{"compound": "OsGa3", "space_group": "P42/mnm", "method": "vdW-DF-cx", "calculated smallest direct gap [eV]": 0.860}
{"compound": "Ga2TeSe", "space_group": "P-3m1", "system": "-1% (0001) biaxial strain", "method": "GLLB-SC", "calculated smallest direct gap [eV]": 1.162, "lab value": "GaTe0.5Se0.5 (alloy, monoclinic, C2/m): band gap = 1.8 eV (nanostructure, photoluminescence)"}